First-principles data

| Crystal | Symmetry | System | Functional | Result | measured |
|---|---|---|---|---|---|
| MgHg3Te4 | I-42m | - | r²SCAN | unit-cell edge length a 6.549 Å; c-axis length 13.07 Å | - |
| FePt$_2$Ni$_8$ | C2/m, No. 12 | - | GGA-PBEsol | unit-cell edge length a 12.84 Å; unit-cell edge length b 3.585 Å; c-axis length 5.672 Å; calculated density 12.11 g cm⁻³; average nearest-neighbor distance ⟨d$_{NN}$⟩ 2.449 Å; β angle of the conventional unit cell 106.0 degrees | - |
| InCu₂Er | Fm3̄m | - | GGA-PBEsol | unit-cell edge length a 6.524 Å; calculated density 9.786 g cm⁻³; average nearest-neighbor distance ⟨d$_{NN}$⟩ 2.825 Å; closest atom–atom distance 2.825 Å | a = 6.552 Å (diffraction) |
| RhIrAl4 | P4/mmm | Mn substituting for Rh, 1 in 4 | r²SCAN | unit-cell edge length a 4.269 Å; c-axis length 5.532 Å; mean dopant-site bond length (CN = 10) 2.572 Å; change in cell volume per atom 0.056 % | - |
| InGa$_3$Al$_4$As$_8$ | Cm, No. 8 | Se$_\text{As}$ defect (site 5 of 8), 1/24 substitution | r²SCAN | unit-cell edge length a 7.050 Å; unit-cell edge length b 4.069 Å; c-axis length 26.51 Å; mean dopant-site bond length (CN = 4) 2.566 Å; change in cell volume per atom 0.776 % | - |
| RuNi2Cu | P-6m2 | - | GGA-PBEsol | unit-cell edge length a 2.564 Å; c-axis length 8.095 Å; calculated density 10.16 g cm⁻³; average nearest-neighbor distance ⟨d$_{NN}$⟩ 2.503 Å; closest atom–atom distance 2.499 Å | - |
| TiVCSi | Pmm2, No. 25 | - | r²SCAN | unit-cell edge length a 2.895 Å; unit-cell edge length b 5.541 Å; c-axis length 6.306 Å | - |
| lithium niobite (LiNbO$_2$) | - | Na$_\text{Li}$ defect, x_Na = 25% | r²SCAN | unit-cell edge length a 2.916 Å; c-axis length 10.69 Å; mean dopant-site bond length (CN = 6) 2.307 Å; change in cell volume per atom 3.551 % | - |
| Y$_3$ScO$_6$ | Cmc2$_1$, No. 36 | - | HSE | unit-cell edge length a 8.901 Å; unit-cell edge length b 10.92 Å; c-axis length 5.523 Å | - |
| Hf2Zr3C5 | C2/m | N substituting for C (next to 4 Hf and 2 Zr), 1 in 15 | r²SCAN | unit-cell edge length a 10.97 Å; unit-cell edge length b 3.307 Å; c-axis length 8.101 Å; mean dopant-site bond length (CN = 6) 2.341 Å; change in cell volume per atom -0.441 % | - |
| BaAuZn$_2$Ge | I4mm, No. 107 | Ag$_\text{Au}$ defect, 1/5 substitution | r²SCAN | unit-cell edge length a 4.446 Å; c-axis length 11.16 Å; mean dopant-site bond length (CN = 5) 2.704 Å; change in cell volume per atom 0.226 % | - |
| copper zinc tin sulfide (Cu$_2$ZnSnS$_4$) | I$\bar{4}$, No. 82 | I$_\text{S}$ defect, x_I = 6.25% | r²SCAN | unit-cell edge length a 5.464 Å; c-axis length 10.97 Å; mean dopant-site bond length (CN = 4) 2.829 Å; change in cell volume per atom 3.232 % | - |
| Ti$_3$AgAl$_4$ | P2/m, No. 10 | W$_\text{Ti}$ defect (next to 8 Al and 4 Ti), x_W = 16.7% | r²SCAN | unit-cell edge length a 4.917 Å; unit-cell edge length b 2.818 Å; c-axis length 9.381 Å; mean dopant-site bond length (CN = 12) 2.807 Å; change in cell volume per atom -1.110 % | - |
| TaMoSi$_2$C$_4$ | P3m1, No. 156 | Cr$_\text{Ta}$ defect, 1/4 substitution | GGA-PBEsol | unit-cell edge length a 3.117 Å; c-axis length 10.91 Å; mean dopant-site bond length (CN = 4) 1.904 Å; change in cell volume per atom -1.994 % | - |
| VCo$_3$ | Pm$\bar{3}$m, No. 221 | Hf$_\text{V}$ defect, x_Hf = 25% | r²SCAN | unit-cell edge length a 3.525 Å; mean dopant-site bond length (CN = 12) 2.560 Å; change in cell volume per atom 4.274 % | - |
| FeCoNi$_3$ | P3m1, No. 156 | - | GGA-PBEsol | unit-cell edge length a 2.458 Å; c-axis length 20.12 Å | - |
| MgCu2SiS4 | Pmn21 | As substituting for S (site 2 of 3), 1 in 16 | r²SCAN | unit-cell edge length a 7.528 Å; unit-cell edge length b 6.439 Å; c-axis length 6.220 Å; mean dopant-site bond length (CN = 4) 2.374 Å; change in cell volume per atom 1.139 % | - |
| ScMnFe$_4$ | F$\bar{4}$3m, No. 216 | - | r²SCAN | unit-cell edge length a 6.952 Å | - |
| InGa$_7$P$_5$As$_3$ | Pm, No. 6 | - | r²SCAN | unit-cell edge length a 6.845 Å; unit-cell edge length b 3.949 Å; c-axis length 13.11 Å | - |
| WMn2Si | Fm-3m | Nb substituting for W, 1 in 8 | r²SCAN | unit-cell edge length a 5.760 Å; mean dopant-site bond length (CN = 8) 2.522 Å; change in cell volume per atom 0.565 % | - |
| HfCrP | Pnma, No. 62 | - | GGA-PBEsol | unit-cell edge length a 6.301 Å; unit-cell edge length b 3.578 Å; c-axis length 7.463 Å; calculated density 10.32 g cm⁻³; average nearest-neighbor distance ⟨d$_{NN}$⟩ 2.445 Å; closest atom–atom distance 2.361 Å | - |
| Pt13Ni3 | Amm2 | Co substituting for Ni (next to 2 Ni and 10 Pt), 1 in 6 | GGA-PBEsol | unit-cell edge length a 7.689 Å; unit-cell edge length b 7.704 Å; c-axis length 7.730 Å; mean dopant-site bond length (CN = 12) 2.694 Å; change in cell volume per atom 0.081 % | - |
| GaAl$_5$N$_6$ | P3m1, No. 156 | C$_\text{N}$ defect (site 5 of 6), x_C = 16.7% | r²SCAN | unit-cell edge length a 3.121 Å; c-axis length 15.41 Å; mean dopant-site bond length (CN = 4) 1.990 Å; change in cell volume per atom 2.537 % | - |
| Hg3AsS4Cl | P63mc | I substituting for Cl, 1 in 4 | HSE | unit-cell edge length a 7.491 Å; c-axis length 10.09 Å; mean dopant-site bond length (CN = 3) 3.144 Å; change in cell volume per atom 2.915 % | - |